[SevenNet-0 (machine-learned potential)] AgAl in P-6m2, +0.8% uniaxial strain along [0001]: volume = 17.0 Å³/atom [experimental value: unstrained AgAl (R-3m): volume 17.18 Å³/atom (diffraction)]
[PBE] CuGaSi in P-43m: density of states within about 0.4 eV of the Fermi level = 0.280 states/eV per atom
[PBEsol] GeS in R3m, -1.5% biaxial strain in the (0001) plane (remark: doubtful; without LO-TO splitting): highest zone-center phonon = 159 cm-1
[r2SCAN] CoGaAl2O6 in R3: magnetic moment = 0.00 μB/atom
[PBE] Mn3PtNi2Sb3 in P3m1, -3% biaxial strain in the (0001) plane: density of states within about 0.2 eV of the Fermi level = 0.227 states/eV per atom, spin polarisation near the Fermi level = 87.04 %, largest spin moment on one atom = 3.647 μB
[HSE06@PBE] InAlSe3 in C2/m: calculated band gap = 0.85 eV
[HSE06] Ba2TiSnO6 in Fm-3m: calculated band gap = 4.59 eV
[LDA] aluminum phosphate in I-4: volume = 14.9 Å³/atom [experimental value: volume 12.94 Å³/atom (diffraction)]
[rev-vdW-DF2] PtPdS4, 2D sheet, +1.5% biaxial strain in its plane: electron affinity = 5.11 eV
[PBE] HfZrO4 in Pc, +1.5% biaxial strain in the (001) plane: energy relative to the unstrained cell = 5.952 meV/atom, mean in-plane stress, positive in tension = 5.535 GPa
[AM05] AuGaSeTe in R3m, -0.5% biaxial strain in the (0001) plane: density of states within about 0.2 eV of the Fermi level = 0.181 states/eV per atom, mean Fermi velocity = 3.514 10⁵ m/s, energy relative to the unstrained cell = 0.546 meV/atom, mean in-plane stress, positive in tension = -0.616 GPa
[PBEsol] Ca3AsSb in Pm-3m, -1.2% uniaxial strain along [110]: volume = 31.7 Å³/atom
[HSE06@PBE] YGe2NbO8 in I-4: calculated band gap = 4.93 eV
[PBEsol] dipotassium disulfide in P-62m: volume = 29.6 Å³/atom
[LDA] InGaPAs in Pm, +1.2% biaxial strain in the (100) plane: energy relative to the unstrained cell = 2.096 meV/atom, mean in-plane stress, positive in tension = 1.223 GPa
[PBE+D2] rhombohedral KNbO3 in R3m: mean electronic relative permittivity = 5.119, long-wavelength refractive index (mean over directions) = 2.262, birefringence (extraordinary less ordinary index) = -0.123 [experimental value: KNbO3 (Amm2): electronic permittivity 4.69; KNbO3 (amorphous): refractive index 2.119 (barrier layer amorphised by He ion implantation, waveguide mode profiling); KNbO3 (orthorhombic, Amm2): size of the birefringence 0.1789 (single crystal, at 532 nm)]